First-principles data

Calculations on wurtzite ZnO in P63mc (+1% uniaxial strain along [0001]) with GGA-PBE (remark: doubtful) yield a one-third of the trace of the high-frequency dielectric tensor of 5.636. In experiments on unstrained ZnO (wurtzite, P63mc), the electronic permittivity is 3.75. With rSCAN, we obtain for lead hafnium titanium oxide (Pb2HfTiO6) in P4/mmm, no. 123 a calculated electronic band gap of 2.75 eV. With r²SCAN+D3(BJ)-ATM, we obtain for K2Sb2Al2O7 in P-3m1 a calculated min. direct gap of 4.033 eV. With LDA, we obtain for a two-dimensional crystal of SnSSe (biaxially strained in plane by +3%) an elastic strain energy of 18.55 meV/atom and an average in-plane stress (tensile positive) of 2.297 N/m. Calculations on silicon-II (uniaxial [110] strain of -2.4%) with r²SCAN yield a lowest q = 0 optical phonon frequency ν_opt (minus sign if imaginary) of 138.7 cm^-1. With PET-OMat-S+D3(BJ) (machine-learned potential), we obtain for bismuthinite (bismuth sulfide) in Pnma, no. 62 (-2.4% (001) biaxial strain) an elastic strain energy of 7.931 meV/atom and a mean biaxial stress (tension positive) of -2.172 GPa. With LDA, we obtain for triiron aluminide in Fm-3m, no. 225 a net spin moment of 1.48 μB/atom. As measured, Fe3Al (Fm-3m) has a saturation moment per atom of 1.3 μB. Calculations on magnesium zinc oxide (MgZn4O5) in R3m, no. 160 (+0.5% (0001) biaxial strain) with GGA-PBEsol yield a cell volume per atom of 11.9 Å³/atom. With GGA-PBEsol, we obtain for indium gallium nitride (In3GaN4) in P-43m, no. 215 (+1.2% (110) biaxial strain) a cell volume per atom of 14.6 Å³/atom. Calculations on NbW3S7Se in Cm (-2% uniaxial strain along [100]) with GFN1-xTB (tight binding) yield a cell volume per atom of 16.8 Å³/atom. With HSE, we obtain for La2MnAlO6 in P4/mmm (at 8 GPa) (remark: doubtful) a largest atomic spin magnetic moment of 3.317 μ_B. Calculations on NiAs-type titanium arsenide (-0.8% (0001) biaxial strain) with r²SCAN yield a lowest q = 0 optical phonon frequency ν_opt (minus sign if imaginary) of 191.3 cm^-1. Calculations on Cd6SSe5 in C2/m, no. 12 with PW91 yield a calculated electronic band gap of 0.00 eV. With PET-OMAD-S (machine-learned potential), we obtain for Ni6GeSi in P4/mmm (+2% biaxial strain in the (001) plane) an elastic strain energy of 7.399 meV/atom and a mean biaxial stress (tension positive) of 5.245 GPa. With PBE+D3(BJ), we obtain for V2Sn2S7Se in P3m1, no. 156 (uniaxial [11-20] strain of +1%) a cell volume per atom of 20.0 Å³/atom. With MACE-MPA-0 (machine-learned potential), we obtain for lead titanium telluride (PbTiTe3) in Amm2, no. 38 (remark: doubtful: it relaxed to a cell whose proportions differ from the given one's by over 8%) an E_f of -0.36 eV per atom. Calculations on RhPtO4 in Pmmm (-2.4% biaxial strain in the (001) plane) with GGA-PBEsol yield a N(E) within ~0.4 eV of EF of 0.527 states/eV per atom. With GGA-PBEsol, we obtain for anti-K2NiF4-type Ba4Sb2O a calculated min. direct gap of 0.518 eV. With GGA-PBEsol, we obtain for zincblende aluminum phosphide a cell volume per atom of 20.5 Å³/atom. With LDA, we obtain for InAg7S4 in C2/m (remark: doubtful: the gap is so narrow that the bands may be inverted) a reciprocal of the direction-averaged inverse hole effective mass of 0.540 m₀. With rev-vdW-DF2, we obtain for vanadium tin platinum selenide (VSnPtSe6) in P3m1, no. 156 (uniaxial [11-20] strain of +0.5%) a mean strain normal to the load axis of -0.192 %. With GGA-PBEsol, we obtain for the Re-Cr compound Re2Cr in P-3m1, no. 164 an E_f of 0.20 eV per atom. With GGA-PBE, we obtain for Li2CS3 in P6_3/mcm, no. 193 a calculated density of 2.081 g/cm^3, a mean NN distance of 2.031 Å, a unit cell dimension a of 5.825 Å, a lattice parameter c of 6.631 Å and an average distance from the S site to its first coordination shell of 1.725 Å. With PBEsol+D3(BJ), we obtain for Ga2AsSb in Pmm2, no. 25 (-2.4% (100) biaxial strain) (remark: doubtful: so small a gap may close between the k-points) a calculated electronic band gap of 0.02 eV. In the lab, unstrained GaAs0.5Sb0.5 (alloy, F-43m) shows a band gap of 0.81 eV. With LDA, we obtain for manganese zinc selenide (MnZnSe2) in C2/m, no. 12 (+2% (001) biaxial strain) a calculated electronic band gap of 0.15 eV. With HSE06@PBE, we obtain for alpha-PbO2-type tin dioxide a calculated min. direct gap of 3.033 eV. When SnO2 (Pbcn) is measured, the band gap is 3.74 eV (film, optical transmission). Calculations on strontium aluminum niobate in I4/m, no. 87 with GGA-PBEsol yield a calculated density of 5.537 g/cm^3, a mean NN distance of 2.075 Å, a unit cell dimension a of 5.492 Å, a lattice parameter c of 7.777 Å and an avg. NN distance at the Al site (6 neighbors) of 1.915 Å. Calculations on indium gallium antimonide (InGaSb2) in P3m1, no. 156 with LDA yield a cell volume per atom of 30.8 Å³/atom. Calculations on Na2Ba6BiSbO12 in R-3 with rSCAN yield a calculated min. direct gap of 2.418 eV. With GGA-PBEsol, we obtain for a two-dimensional crystal of antimony selenide (ε = +4% along the shortest lattice translation, zero transverse strain) an electron affinity χ of 4.80 eV. With r²SCAN+rVV10, we obtain for In2GaSeS3 in P3m1, no. 156 (under 1.5 GPa) a N(E) within ~0.2 eV of EF of 0.432 states/eV per atom. With GGA-PBEsol, we obtain for the Ti-Ni-Au compound TiNi2Au in Fm-3m, no. 225 a calculated electronic band gap of 0.00 eV.